Computed values

| Compound | Symmetry | System | experiment | Method | Remark | Result |
|---|---|---|---|---|---|---|
| Ba4Ge2Te5Se3 | P1 | - | - | DFT-r2SCAN | - | incompressibility 26 GPa |
| Zn2InSbO6 | R3 | - | - | an optimally tuned hybrid (PBE-based) | - | tuned SR EXX fraction 24.2 %; quadratic spread of the Wannier function used to tune the functional 1.00 Å² |
| YMgCo2Ni2 | Imm2 | - | - | DFT-PBEsol | - | volume per atom 13.7 Å^3/atom |
| LiCuIn4(301) slab | I422 | - | - | DFT-r2SCAN | - | surface energy γ 0.49 J/m2 |
| Ti2ReB2(301) slab | P4/mbm | - | - | DFT-r2SCAN | - | work function Φ 4.10 eV |
| ilmenite-type CuVO3 | R-3 | neutral O vacancy, O-rich | - | DFT-r2SCAN | - | defect formation energy 3.86 eV |
| CuSeO3 | P-1 | - | volume = 13.20 Å³/atom (diffraction) | DFT-r2SCAN | - | volume per atom 13.5 Å^3/atom |
| Mg2Ag3Zn | Cmmm | no spin | - | DFT-r2SCAN | - | E_f -0.16 eV atom⁻¹ |
| Cu2InAlS4(101) slab | I-4 | - | - | DFT-r2SCAN | - | surface energy γ 0.54 J/m2 |
| Ta2WB2(100) slab | P4/mbm | - | - | DFT-r2SCAN | - | work function Φ 4.28 eV |
| PdIn7Se20 | P1 | - | - | r²SCAN+rVV10 | - | mass density 5.30 g/cm^3; energy relative to competing phases 78 meV atom⁻¹; cohesive energy Ec 3.13 eV atom⁻¹ |
| Cd5SeS4 | R3m | - | - | DFT-HSE06 | - | computed smallest direct gap 1.68 eV |
| Hg3BeTe4 | I-42m | - | - | DFT-HSE06 | - | computed band gap Eg 0.86 eV |
| Ti2Ge3Si(113) slab | Pmma | - | - | DFT-r2SCAN | - | surface energy γ 1.28 J/m2 |
| LiSb3O8 | C2/c | - | - | DD-RSH-CAM with spin-orbit coupling | - | computed bandgap difference (lowest direct − fundamental, DD-RSH-CAM) 0.00 eV |
| Cr47C48Te | P-62m | no spin | - | DFT-r2SCAN | - | volume per atom 8.3 Å^3/atom |
| 2H-GaP | - | - | GaP (P63mc): band gap = 2.19 eV (nanostructure, film, 10 K, photoluminescence excitation) | DFT-HSE06 | - | computed band gap Eg 2.12 eV |
| Fe2Ir3 | R-3m | - | - | DFT-r2SCAN | - | incompressibility 275 GPa |
| Er4Zr3O12 | P-1 | - | - | DFT-HSE06 | 4f levels left out | computed smallest direct gap 6.01 eV; computed SOC-corrected band gap 5.84 eV |
| Cd3BeTe4(110) slab | I-42m | against: water | - | r²SCAN+rVV10 | - | ionisation energy I at the semilocal level 5.46 eV; EA (semi-local DFT) 3.65 eV |
| BiO2 | C2/c | - | - | optB86b-vdW | - | net spin moment 0.00 μ_B/atom |
| Er2CoGa3 | P6_3/mmc | - | - | DFT-r2SCAN | 4f moments left out | net spin moment 0.00 μ_B/atom |
| MgBeSn2As4 | I-4 | - | - | an optimally tuned hybrid (PBE-based, with a spin-orbit correction) | - | computed direct–fundamental bandgap difference (optimally tuned hybrid functional) 0.00 eV |
| TmCuS2 | Pnma | - | - | DFT-HSE06 | 4f levels left out | computed smallest direct gap 2.74 eV |
| In2O(PO4) | P-1 | - | - | the study of doping limits (r²SCAN+rVV10, against HSE06's band edges) | - | n-type dopability limit below the conduction-band minimum (CBM) -0.05 eV; p-type dopability limit above the valence band edge 0.97 eV |
| Sc6IrO12 | R-3 | - | - | r²SCAN+rVV10 | - | computed band gap Eg 0.94 eV |
| NiPdSi2 | P21/m | - | - | DFT-r2SCAN | - | mass density 6.86 g/cm^3; energy relative to competing phases 38 meV atom⁻¹; cohesive energy Ec 4.99 eV atom⁻¹; density of states at the Fermi level 0.32 per eV per atom |
| InGaO2(011) slab | Ima2 | - | - | DFT-r2SCAN | - | surface energy γ 0.62 J/m2 |
| Y4TiN5 | Immm | - | - | DFT-r2SCAN | - | incompressibility 184 GPa |
| Bi8BeIr7O32 | P1 | - | - | r²SCANh | - | mass density 9.73 g/cm^3; energy relative to competing phases 70 meV atom⁻¹ |
| cubic ZrO | - | no spin | - | DFT-r2SCAN | - | E_f -2.45 eV atom⁻¹ |
| Hf2NbC3 | P-3m1 | - | - | DFT-r2SCAN | - | volume per atom 12.1 Å^3/atom |